We ran rVV10 on ZrSn$_{2}$S$_{3}$Se$_{3}$ (space group P3m1) and found that its calculated lowest direct bandgap is 0.739 eV.

When SrMgPtGe2 (space group I-4m2) (+2.25% biaxial strain in the (001) plane) is calculated with HSE12, the density of states within about 0.2 eV of the Fermi energy is 0.268 states/eV per atom, the elastic strain energy is 8.784 meV atom⁻¹ and the ⟨σ$_{∥}$⟩ (tension positive) is 2.883 GPa.

When TaW$_{3}$Mo$_{4}$ (space group Pmmm) ((100) plane strained biaxially by +1.5%, remaining dimensions unchanged) is calculated with r2SCAN, the average nearest-neighbour interatomic distance is 2.758 Å, the shortest center-to-vertex distance in the W coordination polyhedron is 2.738 Å and the longest center-to-vertex distance in the W coordination polyhedron is 2.786 Å.

We ran r2SCAN on In4P3Sb (space group P3m1) (remark: without LO-TO splitting) and found that its maximum zone-center phonon frequency (no LO-TO splitting) is 324 1/cm.

We ran PBE0 on cubic BaF$_{2}$ (-3% equibiaxial strain in (001)) and found that its calculated lowest direct bandgap is 9.832 eV. In the lab, unstrained BaF2 (fluorite, Fm-3m) shows a smallest direct gap of 11.0 eV (single crystal, Γ15-Γ1 interband transition, above exciton peak, reflection spectra).

When 2H-SnS2 (space group P-3m1) (at 3 GPa) is calculated with r2SCAN+D3(BJ) (remark: without LO-TO splitting), the maximum zone-center phonon frequency (no LO-TO splitting) is 351 1/cm. In experiments on SnS2 (P-3m1) at ambient pressure, the highest zone-centre phonon is 339 cm⁻¹ (single crystal, room-temperature far-infrared reflectivity).

We ran PET-MAD-S 1.6 (machine-learned potential) on WMo$_{2}$ (space group P$\bar{1}$) (-1.5% equibiaxial strain in (010)) and found that its volume is 15.6 Å³ per atom.

We ran HSE06+D3(BJ) on HfZrS$_{2}$Te$_{2}$ (space group Cm) (-1% equibiaxial strain in (100)) and found that its calculated band-gap energy is 0.00 eV.